DFT results

Crystal & Space group & System & Functional & Remark & Result & lab value \\
\hline
rock-salt SrTe & Fm-3m & - & PBE & - & mean electronic relative permittivity 5.966 & - \\
ScInN2 & P4/mmm & - & PBEsol & doubtful & mean electronic relative permittivity 11.08; long-wavelength refractive index (mean over directions) 3.328 & - \\
beta-Na$_3$SbS$_4$ & - & uniaxial strain ε = +2% along [111] & LDA & - & mean electronic relative permittivity 5.228; long-wavelength refractive index (mean over directions) 2.287 & - \\
half-Heusler PtHfGe & - & - & PBE & doubtful & mean electronic relative permittivity 17.64; long-wavelength refractive index (mean over directions) 4.199 & - \\
ordered Ga$_{0.5}$Al$_{0.5}$As & P$\bar{4}$m2 & under biaxial strain of -4.5% in the (001) plane, other dimensions fixed & PBEsol & doubtful & mean electronic relative permittivity 10.72 & - \\
NbAu$_3$Se$_4$ & P$\bar{4}$3m & - & PBE & doubtful & mean electronic relative permittivity 8.454 & - \\
zinc-blende MgSe & F-43m & - & PBE & - & mean electronic relative permittivity 4.646; long-wavelength refractive index (mean over directions) 2.155; birefringence (extraordinary less ordinary index) 0.000 & MgSe (phase not stated): refractive index 2.48 (at 589 nm); MgSe (rock-salt, Fm-3m): electronic permittivity 5.95 \\
CuAsPCl & P3m1 & - & PBE+D3(BJ) & doubtful & mean electronic relative permittivity 18.01; long-wavelength refractive index (mean over directions) 4.244 & - \\
AgNaCl$_2$ & P4/mmm & - & PBE & - & mean electronic relative permittivity 3.877; long-wavelength refractive index (mean over directions) 1.969; birefringence (extraordinary less ordinary index) 0.005 & - \\
ordered AlTe$_{0.5}$Se$_{0.5}$ & R3m & - & PBE+D3(BJ) & doubtful & mean electronic relative permittivity 7.768; long-wavelength refractive index (mean over directions) 2.787 & - \\
In3Al2BN6 & P31m & +1% uniaxial strain along [0001], other dimensions held & PBE & doubtful & mean electronic relative permittivity 7.695; long-wavelength refractive index (mean over directions) 2.774 & - \\
AlGa$_2$Sc$_3$N$_6$ & Cm & - & r²SCAN & - & mean electronic relative permittivity 5.848; long-wavelength refractive index (mean over directions) 2.418 & - \\
CdY$_2$S$_4$ thiospinel & - & -3% biaxial strain parallel to (001) & PBEsol & doubtful & mean electronic relative permittivity 6.586; long-wavelength refractive index (mean over directions) 2.566 & - \\
GeTiO$_4$ & P$\bar{4}$2$_1$m & lattice parameters set to HfTiO$_4$ values & PBE & doubtful & mean electronic relative permittivity 6.920; long-wavelength refractive index (mean over directions) 2.631 & - \\
Nb$_2$Cs$_2$I$_3$Br$_3$ & Amm2 & - & LDA & doubtful & mean electronic relative permittivity 5.860 & - \\
AlN & Fm$\bar{3}$m & - & PBEsol & - & mean electronic relative permittivity 5.154; long-wavelength refractive index (mean over directions) 2.270; birefringence (extraordinary less ordinary index) 0.000 & AlN (P63mc): electronic permittivity 4.6, refractive index 2.11 (at 1550 nm, 300 K) \\
beta-Si$_3$N$_4$ & - & -0.8% biaxial strain parallel to (10$\bar{1}$0) & r²SCAN & - & mean electronic relative permittivity 4.007 & unstrained Si3N4 (P63/m): electronic permittivity 4 \\
rutile GeO2 & P42/mnm & -3.6% uniaxial strain along [001] & PBE & - & mean electronic relative permittivity 4.208; long-wavelength refractive index (mean over directions) 2.051 & unstrained GeO2 (P42/mnm): electronic permittivity 4.4 (along c); unstrained GeO2 (crystalline, 6-coordinated Ge, P42/mnm): refractive index 2.016 (at 589 nm, mean over crystal directions if anisotropic) \\
MoW$_2$O$_9$ & P$\bar{3}$m1 & - & PBE & doubtful & mean electronic relative permittivity 11.12 & - \\
zinc-blende LiCl & - & - & PBE+D3 & - & mean electronic relative permittivity 2.448; long-wavelength refractive index (mean over directions) 1.565; birefringence (extraordinary less ordinary index) 0.000 & LiCl (Fm-3m): electronic permittivity 2.78, refractive index 1.662 (at 589 nm, 298 K) \\
AlKF$_4$ & I$\bar{4}$m2 & [100]–[001] shear strain: +4.5% & PBE & - & mean electronic relative permittivity 1.820 & - \\
SnZnSSe & P3m1 & - & PBEsol & doubtful & mean electronic relative permittivity 8.832; long-wavelength refractive index (mean over directions) 2.972 & - \\
hawleyite (CdS) & - & under an applied pressure of 3 GPa & PBE & doubtful & mean electronic relative permittivity 6.147; long-wavelength refractive index (mean over directions) 2.479 & CdS (hawleyite, F-43m) at ambient pressure: refractive index 2.5 (at 589 nm); CdS (zincblende, F-43m) at ambient pressure: electronic permittivity 5.27 \\
CdK$_4$P$_2$ & R$\bar{3}$m & lattice parameters set to K$_4$ZnP$_2$ values & PBEsol & doubtful & mean electronic relative permittivity 4.991; long-wavelength refractive index (mean over directions) 2.234 & - \\
InGaAlN3 & P63mc & - & PBEsol & doubtful & mean electronic relative permittivity 6.344; long-wavelength refractive index (mean over directions) 2.519 & - \\
ordered Mg$_{0.75}$Hg$_{0.25}$O & Cmmm & -0.75% biaxial strain parallel to (100) & PBE & doubtful & mean electronic relative permittivity 4.720 & - \\
AlInPAs & Pmm2 & - & PBEsol & doubtful & mean electronic relative permittivity 10.62; long-wavelength refractive index (mean over directions) 3.259 & - \\
B1 NaF & - & +1% biaxial strain parallel to (111) & PBEsol & - & mean electronic relative permittivity 1.881; long-wavelength refractive index (mean over directions) 1.372; birefringence (extraordinary less ordinary index) 0.000 & unstrained NaF (Fm-3m): electronic permittivity 1.7 (from n squared), refractive index 1.326 (single crystal, visible) \\
LiBr & Fm$\bar{3}$m & lattice parameters set to LiCl values & PBE & - & mean electronic relative permittivity 3.803; long-wavelength refractive index (mean over directions) 1.950; birefringence (extraordinary less ordinary index) 0.000 & unstrained LiBr (NaCl structure, Fm-3m): electronic permittivity 3.16 (290 K); unstrained LiBr (cubic, Fm-3m): refractive index 1.784 (at 589 nm) \\
Ag$_4$GeCS$_6$ & Cm & - & PBE & doubtful & mean electronic relative permittivity 6.915; long-wavelength refractive index (mean over directions) 2.630 & - \\
AgCs$_2$SbCl$_6$ double perovskite & Fm$\bar{3}$m & +3% biaxial strain parallel to (001) & PBEsol & - & mean electronic relative permittivity 4.632; long-wavelength refractive index (mean over directions) 2.152; birefringence (extraordinary less ordinary index) 0.093 & - \\
HfSnO4 & Cmmm & - & r²SCAN & - & mean electronic relative permittivity 4.246 & - \\